{"formula": "CaRuFeP₂ (calcium ruthenium iron phosphide)", "sg": "I4̄m2", "case": "Ru_P⁰ defect, 25-atom cell", "xc": "PBEsol+DMFT", "maximum PM-phase persistent d-shell moment [Bohr magnetons]": 0.574, "largest instantaneous d-shell moment m_inst [Bohr magnetons]": 1.818}
{"formula": "silver metasilicate (Ag₂SiO₃)", "sg": "Pmmn", "experiment": "Ag2SiO3 (P212121): volume 13.35 Å³/atom (diffraction)", "xc": "r²SCAN", "cell volume per atom [Å^3/atom]": 12.8}
{"formula": "YbVO₃ (ytterbium vanadium oxide)", "sg": "Pnma", "case": "(001)-oriented surface, 10.3 Å film", "xc": "r²SCAN", "work function [eV]": 3.21}
{"formula": "TiTaMoIr intermetallic", "sg": "F4̄3m", "xc": "r²SCAN", "cell volume per atom [Å^3/atom]": 15.7}